Compound, Symmetry, System, Theory, Remark, Electron work function [eV], observed
C38-type MnAlGe, -, "(100) slab, d_slab = 5.8 Å", PBEsol, -, 4.64, -
NiCrO4, #12, "2D form, number of layers: 2", PBE+D3(BJ), -, 7.30, -
B6P, #166, "(10-11) slab, d_slab = 9.5 Å", SCAN, -, 5.90, -
Te, #152, "(0001) slab, d_slab = 11.9 Å", HSEsol, "doubtful: the step to a band edge, which was taken from another method's bands, may not hold here", 5.87, Te (P3121): work function 4.73 eV (thermal work function)
GaS, -, "lead on the gallium site (Pb(Ga)) in a sheet, 1 out of 18", PBEsol, doubtful, 4.61, -
PtSn4, Ccce, "(001) surface, 6.4 Å film", r2SCAN, -, 4.25, "PtSn4 (orthorhombic PtSn4, Ccce): work function 4.7 eV (film, (010) face, photoemission secondary electron cut-off)"
PdAu3, #12, "(100) slab, d_slab = 4.7 Å", PBE, -, 5.38, -
β-AuSe, -, "(010) slab, d_slab = 3.7 Å", PBEsol, -, 4.39, -
CePdBi, F-43m, "(110) surface, 12.1 Å film", PBE, -, 3.30, -
NbMo, #65, "(010) slab, d_slab = 6.9 Å", PBE, -, 4.60, -
MoCrC2, #164, "(10-10) slab, d_slab = 7.3 Å", PBE, doubtful, 4.55, -
WSiC2, #160, "(11-20) slab, d_slab = 7.8 Å", r2SCAN, -, 4.63, -
orthorhombic NiGe, Pnma, "(100) surface, 8.1 Å film", LDA, -, 4.87, -
VOCl, #59, "2D form, number of layers: 2", PBEsol, -, 5.04, -
Au3AgIn, #156, "(11-20) slab, d_slab = 9.2 Å", r2SCAN, -, 4.63, -
Fe2CoNi, #123, "(110) slab, d_slab = 6.2 Å", PBE, -, 4.77, -
Ta2MoCo9, R-3m, "(0001) surface, 12.3 Å film", PBEsol, -, 5.02, -
HfTa3, #65, "(010) slab, d_slab = 11.8 Å", LDA, -, 4.53, -
TiGeSi, #22, "(110) slab, d_slab = 8.4 Å", optB88-vdW, -, 4.25, -
ordered Hf0.25Zr0.25Ti0.5N, #139, "(100) slab, d_slab = 8.8 Å", PBEsol, -, 2.38, -
NiCu, -, "thin film exposing the (001) face, ~8 Å slab cut parallel to the {311} planes of the cubic parent structure", PBEsol, -, 4.80, -
Pb2SSe, R-3m, "(11-20) surface, 6.5 Å film", PBE, -, 4.33, -
hexagonal antiperovskite NaBa3N, -, "(11-20) slab, d_slab = 12.5 Å", r2SCAN+D3(BJ), -, 2.59, -
BaScGeSi, -, "thin film exposing the (010) face, thickness: approx. 8 Å, indexing: ordered cell", revPBE, -, 2.47, -